Calculated properties

DFT (PBEsol) run on Ti-Ni-Cu-Al compound TiNiCuAl (space group F-43m) finished: V/N = 12.8 Å³ per atom
optB86b-vdW run on Ag-In compound Ag5In (space group P-6m2) finished: formation energy = 0.03 eV/atom
SevenNet-l3i5 (machine-learned potential) run on PdIn2 (space group Fm-3m) finished: Voigt–Reuss–Hill shear modulus = 15.04 GPa, Young's modulus E in the Hill approximation = 42.29 GPa, c11 = 93.61 GPa, c12 = 65.48 GPa, c44 = 15.73 GPa, VRH Poisson's ratio = 0.406
PET-OMat-S (machine-learned potential) run on Lu-Ti-Al compound LuTiAl6 (space group P-6m2) finished: formation energy = -0.32 eV/atom
DFT (r2SCAN) run on ordered Cd0.75Mg0.25S0.5Te0.5 (space group R3m) finished: average electron effective mass = 0.14 m_e
SevenNet-l3i5 (machine-learned potential) run on Mn4CP (space group I422), using the Mn4BC cell parameters (remark: without LO-TO splitting) finished: top zone-centre optical mode = 521 cm-1
MACE-MPA-0 (machine-learned potential) run on Ta-Ir-Pt-Ni compound TaIrPtNi (space group I-4m2) (remark: without LO-TO splitting) finished: top zone-centre optical mode = 199 cm-1
DFT (LDA) run on ordered PbSn0.5Ge0.5P2 (space group I-4) finished: V/N = 24.0 Å³ per atom
hybrid DFT (HSE06) run on Sr-Ca-La-Cu compound SrCaLa2Cu (space group P4/mmm) (remark: without LO-TO splitting) finished: top zone-centre optical mode = 200 cm-1
r²SCAN+SOC run on Kr (space group P63/mmc), at 3 GPa finished: calculated minimum direct energy gap = 8.044 eV [measured: Kr (solid, Fm-3m) at ambient pressure: band gap 11.61 eV]
DFT (PBEsol) run on Sc-Ti-Mn compound ScTiMn4 (space group F-43m), (111) in-plane biaxial strain of -1% finished: lowest zone-center optical phonon frequency (negative if imaginary) = 171.3 cm-1
DFT (PBEsol) run on BaSrZn2SiGa (space group P3m1) finished: V/N = 25.3 Å³ per atom
DFT (r2SCAN) run on Li7TaO6 (lithium tantalum oxide) (space group R3), (0001) in-plane biaxial strain of -1.2% (remark: without LO-TO splitting) finished: top zone-centre optical mode = 768 cm-1
DFT (PBEsol) run on Nb-Pt-Au compound Nb2PtAu (space group P4/mmm) (remark: without LO-TO splitting) finished: top zone-centre optical mode = 233 cm-1
DFT (r2SCAN) run on Zr-Ru compound Zr2Ru (space group P-3m1) finished: formation energy = -0.32 eV/atom
rev-vdW-DF2 run on CdI2-type silicon disulfide, +2.25% uniaxial deformation along [11-20], cell otherwise fixed (remark: without LO-TO splitting) finished: top zone-centre optical mode = 547 cm-1 [measured: unstrained SiS2 (bulk chain structure of edge-sharing tetrahedra, Ibam): highest zone-centre phonon 630 cm⁻¹ (Raman)]